{"formula": "CaAl2Ge2", "sg": "P-3m1", "case": "on the lattice of YAl2Ge2", "xc": "WC", "density of states within about 0.2 eV of the Fermi level [states/eV per atom]": 0.180}
{"formula": "La2 O1 Se1", "sg": "P4/mmm", "xc": "LDA", "density of states within about 0.4 eV of the Fermi level [states/eV per atom]": 0.517}
{"formula": "Ba1 I1 Te1", "sg": "Immm", "xc": "evGW0@PBEsol", "calculated smallest direct gap [eV]": 2.787}
{"formula": "Cu3 V1", "sg": "Pm-3m", "case": "lattice parameters set to VIr₃ values", "xc": "PBEsol", "net magnetic moment [μB/atom]": 0.77}
{"formula": "Cd2 O4 Si1", "sg": "Pbam", "xc": "SevenNet-0 (machine-learned potential)", "highest zone-centre vibration of the computed cell [cm⁻¹]": 728.9}
{"formula": "Al1 In3 S2 Se4", "sg": "Cm", "xc": "PET-MAD-S 1.6 (machine-learned potential)", "bulk modulus [GPa]": 21}
{"formula": "Ag2SnSeSTe", "sg": "Cc", "xc": "evGW@r2SCAN", "calculated band gap [eV]": 0.72}
{"formula": "BeAl2Te3Se", "sg": "P1", "xc": "r2SCAN", "longest distance from Te to its first shell of neighbours [Å]": 2.647}
{"formula": "InGa5P3Sb3", "sg": "P3m1", "case": "at 2 GPa", "xc": "r2SCAN", "volume [Å³/atom]": 24.6}
{"formula": "Ge4 Mo1 Si4 Ti2 W1", "sg": "C222", "xc": "HSE06", "density of states within about 0.4 eV of the Fermi level [states/eV per atom]": 0.231, "shear modulus (Hill average) [GPa]": 117.6, "Young's modulus (Hill average) [GPa]": 284.1, "highest zone-centre vibration of the computed cell [cm⁻¹]": 412.1, "energy of mixing from TiWGe2Si2 and TiMoGe2Si2 in the F222 structure [meV/atom]": -0.154, "Poisson's ratio (Hill average)": 0.208}
{"formula": "Al2 In2 N3 P1", "sg": "P3m1", "xc": "r2SCAN", "lowest optical phonon at the zone centre (negative if imaginary) [cm⁻¹]": 37.50}
{"formula": "As2 Ga1 Ti6", "sg": "P-62m", "xc": "AM05", "calculated band gap [eV]": 0.00}
{"formula": "C2 Ge1 Si1", "sg": "P-4m2", "case": "under an applied pressure of 4 GPa", "xc": "GW (G0W0@r2SCAN)", "calculated smallest direct gap [eV]": 2.790}
{"formula": "Li2InRhO4", "sg": "P2/m", "xc": "HSE06", "calculated band gap [eV]": 3.25}
{"formula": "KZnCl3", "sg": "Cmc21", "xc": "rVV10", "volume [Å³/atom]": 29.0}
{"formula": "La3AlO", "sg": "Pm-3m", "xc": "PBEsol", "volume [Å³/atom]": 24.6}
{"formula": "Cu2InSb2", "sg": "P-3m1", "xc": "PET-OMat-S (machine-learned potential)", "remark": "doubtful: it relaxed to a cell whose proportions differ from the given one's by over 8%", "elastic constant C44 [GPa]": 25.77, "Poisson's ratio (Hill average)": 0.372, "longitudinal speed of sound in a polycrystal [km/s]": 3.028, "transverse speed of sound in a polycrystal [km/s]": 1.367, "elastic Debye temperature [K]": 161.9}
{"formula": "Pt2 Se3 Te1", "sg": "P3m1", "xc": "r2SCAN+D3(BJ)", "lattice constant a [Å]": 3.820, "lattice constant c [Å]": 10.29, "density [g/cm³]": 9.635, "mean distance to the nearest neighbour [Å]": 2.558, "shortest distance from Se to its first shell of neighbours [Å]": 2.534, "longest distance from Se to its first shell of neighbours [Å]": 2.560}
{"formula": "rock-salt CaO", "sg": "Fm-3m", "case": "-1% biaxial strain in the (110) plane", "xc": "PBEsol", "volume [Å³/atom]": 13.4, "measured": "unstrained CaO (Fm-3m): volume 13.95 Å³/atom (298 K, diffraction)"}
{"formula": "O4 Si1 Zr1", "sg": "I-4m2", "xc": "HSE06", "calculated smallest direct gap [eV]": 6.410}
{"formula": "Ba1 Hf1 Te3", "sg": "R-3c", "xc": "r2SCAN", "mean electron effective mass [m_e]": 0.17}
{"formula": "TaNi4Al5", "sg": "P4/mmm", "xc": "PBEsol", "density of states within about 0.2 eV of the Fermi level [states/eV per atom]": 0.384, "shear modulus (Hill average) [GPa]": 87.32, "Young's modulus (Hill average) [GPa]": 224.1, "elastic constant C11 [GPa]": 268.8, "elastic constant C12 [GPa]": 114.8, "elastic constant C13 [GPa]": 140.6}
{"formula": "Mo1 Si2 Zr1", "sg": "P2₁/m", "case": "lattice parameters set to ZrTiSi₂ values", "xc": "PBEsol", "calculated band gap [eV]": 0.00}
{"formula": "Ag2 S1 Si1 Sr1 Te3", "sg": "Cm", "xc": "HSE06", "formation energy [eV/atom]": -0.68}